DFT results

r²SCAN+rVV10 gives trigonal Ir2Zn (space group P-3m1) a modulus of rigidity of 117 GPa and an elastic modulus (E) of 307 GPa.
r2SCAN meta-GGA predicts that tetragonal CaSiN2 (calcium silicon nitride) (space group I-42d) has a ρ of 3.33 g/cm3, an energy above the convex hull of competing phases of 17 meV atom⁻¹ and a cohesive energy of 5.51 eV atom⁻¹.
r2SCAN meta-GGA gives the orthorhombic MoAlSi (0 1 0) surface (space group Fdd2) a work function φ of 4.13 eV.
r²SCAN+D4 predicts that orthorhombic ordered Hf1.5Ti0.5Po (space group Pmma) has a ρ of 10.81 g/cm3, an energy above the convex hull of competing phases of 23 meV atom⁻¹ and a total density of states (TDOS) at E_F of 0.49 per eV per atom.
r2SCAN meta-GGA predicts that tetragonal LiZr2TaN4 (space group P4/mmm) has a V/N of 10.9 Å³/atom.
r2SCAN meta-GGA predicts that rhombohedral Pb3Ta4O13 (space group R3m) has a ρ of 8.71 g/cm3, an energy above the convex hull of competing phases of 12 meV atom⁻¹ and a cohesive energy of 6.50 eV atom⁻¹.
r2SCAN meta-GGA gives tetragonal BaHfTi5O3N5 (space group I4/mmm) an E_f of -2.45 eV atom⁻¹.
r2SCAN meta-GGA predicts that La4FeGa3O12 (space group P-1) has a ρ of 7.05 g/cm3, an energy above the convex hull of competing phases of 8 meV atom⁻¹ and a cohesive energy of 6.06 eV atom⁻¹.
r2SCAN meta-GGA predicts that hexagonal FeSi (iron monosilicide) (space group P6/mmm) has a site magnetic moment (max.) of 1.67 μ_B, a net magnetization of 0.00 T, a Fermi-level spin polarization magnitude of 0.00 % and an energy advantage of parallel spin alignment over the best alternative arrangement of -22 meV per magnetic atom. In the lab, FeSi (phase not stated) shows a saturation moment per atom of 0.1 μB (5 K, disordered alloy, per Fe atom, magnetisation measurements).
HSE06 hybrid DFT predicts that monoclinic TiAs2O5 (space group P2_1) has an E_f of -1.92 eV atom⁻¹.
r²SCAN, harmonic predicts that tetragonal CaBe2N2 (space group P4/mbm) has a lowest Γ-point optical phonon frequency (r2SCAN, negative if imaginary) of 75 cm^-1, a highest Γ-point phonon frequency without LO-TO splitting (r2SCAN) of 1122 cm^-1, a lowest wavenumber of the cell-doubling phonons calculated with r2SCAN (negative if imaginary) of 30 cm^-1, a largest imaginary phonon frequency (r2SCAN, given as negative, 0 if none) of 0 cm^-1, a max. phonon freq. (r2SCAN) of 1188 cm^-1 and an average phonon frequency ⟨ω⟩ calculated with r2SCAN of 530 cm^-1.
DD-RSH-CAM with spin-orbit coupling gives orthorhombic SnF2 (stannous fluoride) (space group Pbcn) a theoretical smallest vertical gap relative to the band gap E_g, both from DD-RSH-CAM of 0.45 eV.
r2SCAN meta-GGA predicts that cubic K3InF6 (space group Pn-3) has a V/N of 18.0 Å³/atom. As measured, K3InF6 (Fd-3) has a volume of 17.36 Å³/atom (diffraction).
r²SCAN+rVV10 gives orthorhombic As2S3 (arsenic trisulfide) (space group Pmn2_1) a minimum energy separation to the next conduction band for states near the CBM of 0.24 eV, a m*_e along the lightest axis of 0.68 m0, a m*_e along the heaviest axis of 1.31 m0, an energy separation between the CBM and the opposite-spin conduction band edge of 0.00 eV, an energy separation to the next conduction band at the CBM of 0.44 eV and a minimum VB1–VB2 splitting over states near the VBM of 0.00 eV.
r2SCAN meta-GGA predicts that a dilute Sn solute in KGe3Si2 (space group C2/m) has an enthalpy of dissolution per Sn atom of 0.06 eV, an E_sol(Sn) at the solubility limit of 0.23 eV and a relaxation volume of the Sn solute of 10.2 Å^3.
HSE06 hybrid DFT gives cubic Ba2RhNbO6 (space group Fm-3m) a theoretical lowest direct bandgap of 2.87 eV and a ρ of 7.18 g/cm3.